Task: estimate the PBEsol+U result for Cd4MnSe4Te [I-4].
Answer: largest local spin magnetic moment μ_spin 4.543 Bohr magnetons

Task: estimate the r²SCAN result for orthorhombic TiTaO4 [Pnc2].
Answer: largest local spin magnetic moment μ_spin 0.830 Bohr magnetons

Q: What does AM05 give for tetragonal CaMnSb2 [P4/nmm] ((001) in-plane biaxial strain of -1.5%)?
A: The largest local spin magnetic moment μ_spin is 3.881 Bohr magnetons.

Task: estimate the DFT-LDA result for Cs2NaFeI6 [P-3m1].
Answer: largest local spin magnetic moment μ_spin 3.409 Bohr magnetons, electronic density of states near the Fermi level (within about 0.2 eV) 0.845 states/eV per atom and spin polarization around the Fermi energy -41.94 %

Task: estimate the r2SCAN+D3(BJ) result for trigonal NbVI6 [P-31m] (uniaxial strain ∥ [11-20]: +1.5%, transverse dimensions constant).
Answer: largest local spin magnetic moment μ_spin 2.468 Bohr magnetons, strain energy E_s 0.428 meV per atom and uniaxial stress (tension positive) 0.333 GPa

Task: estimate the TM result for α-BiFeO3 (applied [0001]–[11-20] shear of +5.4%).
Answer: largest local spin magnetic moment μ_spin 3.772 Bohr magnetons
When BiFeO3 (R3c) is measured, the ordered moment is 3.9 μB (for Fe, give or take 0.2, including the spin that spreads onto neighbouring oxygen, at 5 K, by inelastic neutron scattering, on a single crystal).

Task: estimate the WC+U result for rhombohedral LiFeSn2O6 [R3] (↑↑↓).
Answer: largest local spin magnetic moment μ_spin 4.170 Bohr magnetons and ΔE vs. the FM-start solution -0.238 meV per Fe atom

Task: estimate the r2SCAN+rVV10 result for trigonal Ca2MnI6 [P-31m] (at 1 GPa).
Answer: largest local spin magnetic moment μ_spin 4.475 Bohr magnetons

Q: What does GGA-PBE give for hexagonal Nb2CrPt9 [P63/mmc]?
A: The largest local spin magnetic moment μ_spin is 3.310 Bohr magnetons.

Task: estimate the HSE06+D3(BJ) result for monoclinic HfZrVTe6 [Cm] (alternating spin-up and spin-down (001) planes).
Answer: largest local spin magnetic moment μ_spin 2.048 Bohr magnetons

Task: estimate the HSEsol result for tetragonal Bi2FeAlO6 [P4/mmm].
Answer: largest local spin magnetic moment μ_spin 4.225 Bohr magnetons

Task: estimate the HSE result for H4CoO2F2 [C2/m].
Answer: largest local spin magnetic moment μ_spin 2.598 Bohr magnetons

Task: estimate the HSE result for hexagonal La3FeGaS7 [P63] (FM state) (remark: doubtful: a missing or small moment may come from starting with too little spin, or none).
Answer: largest local spin magnetic moment μ_spin 0.000 Bohr magnetons

Task: estimate the HSE result for trigonal RuTi2O6 [P312] ((0001) in-plane biaxial strain of -1.5%).
Answer: largest local spin magnetic moment μ_spin 1.424 Bohr magnetons

Q: What does HSE give for rhombohedral Ca3NiMnO6 [R-3c] ((11-20) in-plane biaxial strain of -2.4%) (remark: not the ground state)?
A: The largest local spin magnetic moment μ_spin is 2.873 Bohr magnetons and the 50th-percentile optical transition energy is 9.686 eV.
Experimentally, unstrained Ca3NiMnO6 (R-3c) has an ordered moment of 2.2 μB (for Mn, neutron powder diffraction).

Task: estimate the r2SCANh result for tetragonal Ag2CoSnS4 [I-4].
Answer: largest local spin magnetic moment μ_spin 2.379 Bohr magnetons

Task: estimate the HSEsol result for cubic ErNiSb [F-43m] (same cell size and shape as ErNiBi).
Answer: largest local spin magnetic moment μ_spin 3.016 Bohr magnetons

Q: What does GGA-PBEsol give for tetragonal Li2YbErF8 [I-4] (remark: 4f moments left out)?
A: The largest local spin magnetic moment μ_spin is 2.909 Bohr magnetons.

Q: What does HSE give for rhombohedral MnB2GeO6 [R-3] (FM state)?
A: The largest local spin magnetic moment μ_spin is 4.516 Bohr magnetons.

Q: What does GGA-PBEsol give for rhombohedral Ca3NiTiO6 [R-3c] (same cell size and shape as Ca3NiMnO6)?
A: The largest local spin magnetic moment μ_spin is 1.447 Bohr magnetons.

Task: estimate the mBEEF result for tetragonal MnPd7 [I4/mmm].
Answer: largest local spin magnetic moment μ_spin 4.252 Bohr magnetons

Task: estimate the HSE result for BaFeSeO6 [C2] (spins 90° spiral).
Answer: largest local spin magnetic moment μ_spin 1.905 Bohr magnetons and ΔE vs. the FM-start solution 8.228 meV per Fe atom

Q: What does PBE+U give for tetragonal Ba2MnTaO6 [I4/mmm]?
A: The largest local spin magnetic moment μ_spin is 3.840 Bohr magnetons.

Q: What does WC give for monoclinic La2NiPtO6 [C2/m] (↑↑↓)?
A: The largest local spin magnetic moment μ_spin is 1.410 Bohr magnetons and the magnetic energy difference E − E(FM start) is -6.431 meV per Ni atom.

Task: estimate the SCAN+rVV10 result for monoclinic Sr2V3O8 [C2/m].
Answer: largest local spin magnetic moment μ_spin 1.037 Bohr magnetons

Task: estimate the HSE result for trigonal TlCdCrBr6 [P312].
Answer: largest local spin magnetic moment μ_spin 3.030 Bohr magnetons

Q: What does AM05 give for rhombohedral RuCo3GeSi3 [R3] (remark: doubtful: the smearing may have much effect on the result)?
A: The largest local spin magnetic moment μ_spin is 0.002 Bohr magnetons.

Task: estimate the GGA-PBEsol result for monoclinic Mn6S4SeTe [Cm] (same cell size and shape as Cd6S4SeTe).
Answer: largest local spin magnetic moment μ_spin 4.497 Bohr magnetons

Task: estimate the LDA+U+SOC result for an ultrathin sheet of PuCl3.
Answer: largest local spin magnetic moment μ_spin 4.698 Bohr magnetons and largest orbital moment magnitude on any atom 1.728 Bohr magnetons

Q: What does HSE give for tetragonal NaPrRuH6 [P42/mmc]?
A: The largest local spin magnetic moment μ_spin is 1.901 Bohr magnetons.

Task: estimate the HSE result for trigonal Rb2CuCrI6 [P-3m1].
Answer: largest local spin magnetic moment μ_spin 3.225 Bohr magnetons

Task: estimate the HSE result for trigonal Ba3CaRh2O8 [P-3m1].
Answer: largest local spin magnetic moment μ_spin 0.591 Bohr magnetons